DFT results

PdFe (R-3m); WC; computed band gap E$_g$: 0.0 eV
monoclinic Ge$_3$Ir$_2$Pt$_2$Si (Pm); DFT (r2SCAN) (remark: doubtful: it includes the strain energy of another functional's geometry); formation enthalpy: -0.5 eV/atom
beta-N$_4$Sn$_3$ (P6$_3$/m); hybrid DFT (HSE06); computed band gap E$_g$: 1.4 eV; vs measured: N4Sn3 (γ, spinel, Fd-3m): band gap 1.6 eV (direct, approximate)
monoclinic AgAl$_5$Cu$_4$ (C2/m), +1.2% axial strain in the [010] direction; DFT (r2SCAN); largest Ag–ligand distance in the first coordination shell: 2.727 Å; mean transverse normal strain: -0.376 %
GaSSbTe$_2$, free-standing 2D crystal; hybrid DFT (HSE06); computed smallest valence-to-conduction band gap at the same k-point: 1.209 eV
trigonal HgSe$_4$Y$_2$ (P3m1), at 1.5 GPa; optB88-vdW (remark: doubtful: the gap is so narrow that the bands may be crossed or inverted); computed smallest valence-to-conduction band gap at the same k-point: 0.044 eV
cubic CsORb (F$\bar{4}$3m); DFT (PBEsol); mean atomic volume: 27 Å³/atom
tetragonal F$_4$IK (I4/mcm); DFT (r2SCAN) (remark: doubtful); mean distance to the closest neighbouring atom: 2.156 Å; cell length c: 11.35 Å; I-site bond length averaged over the 4 nearest neighbours: 2.039 Å
Pb2ScTaO6 (P4/mmm); DFT (PBE); mean atomic volume: 14 Å³/atom
hexagonal GaSe (P6$_3$/mmc), +3% (11$\bar{2}$0) biaxial strain, out-of-plane dimension fixed; DFT (PBE); computed band gap E$_g$: 0.0 eV; vs measured: unstrained GaSe (P-6m2): band gap 2.0 eV (300 K)
monoclinic ordered Ge$_{0.5}$Si$_{2.5}$N$_4$ (Pm), +2% (001) biaxial strain, out-of-plane dimension fixed; HSE06@PBE; computed smallest valence-to-conduction band gap at the same k-point: 5.479 eV
rhombohedral In$_2$N$_5$Sc$_2$Y (R$\bar{3}$m), +1% axial strain in the [1$\bar{1}$00] direction; DFT (PBEsol); mean atomic volume: 12 Å³/atom
AlN (Fm-3m), -3% biaxial strain in the (001) plane, other dimensions held; DFT (PBE); mean distance to the closest neighbouring atom: 1.974 Å; shortest bond length from N to its first coordination sphere: 1.974 Å; largest N–ligand distance in the first coordination shell: 2.035 Å
TaNbN2 (C2); TPSS; density of states N(E) averaged over approximately E$_F$ ± 0.4 eV: 0.083 states/eV per atom
monoclinic Ga$_6$N$_5$P (Cm), +3% (001) biaxial strain, out-of-plane dimension fixed; GFN1-xTB (tight binding); ΔE vs. the undeformed cell: 15.68 meV/atom; mean in-plane stress σ$_∥$ (positive = tensile): 5.377 GPa
nitratine (NNaO$_3$), -3% (0001) biaxial strain, out-of-plane dimension fixed; PBE+D3 (remark: without LO-TO splitting); top zone-centre optical mode: 1365 1/cm; vs measured: NNaO3 (R-3c): highest zone-centre phonon 1384 cm⁻¹ (powder, film, micro-Raman)
monoclinic PdPt$_3$Si$_4$ (Pm), -0.8% biaxial strain parallel to (001); DFT (PBE); mean atomic volume: 15 Å³/atom
Sc2InN3 (Immm), -1.2% uniaxial strain along [100]; DFT (PBE) (remark: doubtful); harmonic average of the effective mass of holes over crystal directions: 0.600 mₑ
orthorhombic ordered Hf$_{0.75}$Zr$_{0.25}$N (Cmmm), +1.5% axial strain in the [001] direction; DFT (r2SCAN); density of states N(E) averaged over approximately E$_F$ ± 0.2 eV: 0.310 states/eV per atom
β-cristobalite O$_2$Si (Fd$\bar{3}$m), +2.4% axial strain in the [001] direction; DFT (PBEsol) (remark: doubtful); harmonic average of the effective mass of holes over crystal directions: 1.375 mₑ
orthorhombic GeO$_6$Si$_2$ (C222), -1% biaxial strain parallel to (001); DFT (PBE); ΔE vs. the undeformed cell: 1.244 meV/atom; mean in-plane stress σ$_∥$ (positive = tensile): -1.168 GPa
loellingite As$_2$Fe; MACE-MPA-0 (machine-learned potential); mean atomic volume: 15 Å³/atom; vs measured: volume 15.24 Å³/atom (diffraction)
orthorhombic Ag$_3$Mg (Cmmm); AM05 (remark: doubtful: it includes the strain energy of another functional's geometry); formation enthalpy: -0.1 eV/atom
cubic ordered AlP$_{0.5}$As$_{0.5}$ (F$\bar{4}$3m); WC (remark: doubtful: it includes the strain energy of another functional's geometry); energy relative to the P$\bar{4}$m2 ordering: 1.406 meV/atom